{"formula": "Pb2SeTe", "sg": "P4/mmm, #123", "xc": "r²SCAN", "configurational energy (Imma ordering taken as zero) [meV atom⁻¹]": 13.71}
{"formula": "MoCo", "sg": "Pm-3m", "xc": "r²SCAN", "remark": "not the ground state", "calculated density [g/cm3]": 9.558, "average distance from each atom to its closest neighbor [angstrom]": 2.595, "length of lattice vector a [angstrom]": 2.997, "mean distance between the molybdenum site and the 8 closest atoms [angstrom]": 2.595}
{"formula": "CsKIn2F6", "sg": "R3", "case": "+2.4% biaxial strain in the (10-10) plane", "xc": "CHGNet 0.3.0+D3(BJ) (machine-learned potential)", "mean atomic volume [Å³/atom]": 20.0}
{"formula": "C18H12N4", "sg": "P-1, #2", "case": "at p = 0.5 GPa", "xc": "r2SCAN+D3(BJ)", "mean atomic volume [Å³/atom]": 10.1, "expt.": "C18H12N4 (P-1) at ambient pressure: volume 11.19 Å³/atom (295 K, diffraction)"}
{"formula": "CrRu3Al2", "sg": "Cmmm", "xc": "PBEsol", "formation energy [eV atom⁻¹]": -0.41}
{"formula": "Ti2W2C3", "sg": "R3m", "xc": "PBEsol", "mean atomic volume [Å³/atom]": 11.1}
{"formula": "Ag2CdSiS2Se2", "sg": "C2, #5", "case": "under uniaxial strain of +1.6% in the [010] direction, other dimensions fixed", "xc": "HSE06", "calculated smallest valence-to-conduction band gap at the same k-point [eV]": 1.820, "hole eff. mass (directional harmonic avg.) [mₑ]": 1.036, "strain energy [meV atom⁻¹]": 1.113, "uniaxial stress (tension positive) [GPa]": 1.105}
{"formula": "VCo3", "sg": "I4/mmm", "xc": "PBEsol", "lowest zone-center optical phonon frequency (negative if imaginary) [1/cm]": 205.7}
{"formula": "Pd4Co4Si3Ge", "sg": "I4mm", "case": "on the lattice of Pd4Pt4Si3Ge", "xc": "PBEsol", "average distance from each atom to its closest neighbor [angstrom]": 2.406, "mean distance between the cobalt site and the 12 closest atoms [angstrom]": 2.681}
{"formula": "AlWTiHf2N5", "sg": "Imm2, #44", "case": "under uniaxial strain of +2% in the [010] direction, other dimensions fixed", "xc": "r²SCAN", "average distance from each atom to its closest neighbor [angstrom]": 2.122, "shortest bond length from Hf to its first coordination sphere [angstrom]": 2.147, "maximum distance from Hf to its first-shell neighbors [angstrom]": 2.307}
{"formula": "CdAl7", "sg": "Fm-3m", "xc": "r²SCAN", "calculated density [g/cm3]": 3.738, "average distance from each atom to its closest neighbor [angstrom]": 2.871, "length of lattice vector a [angstrom]": 8.120, "mean distance between the aluminum site and the 12 closest atoms [angstrom]": 2.871}
{"formula": "TaNb4MoC3", "sg": "Cm, #8", "xc": "SevenNet-0 (machine-learned potential)", "lowest zone-center optical phonon frequency (negative if imaginary) [1/cm]": 104.9}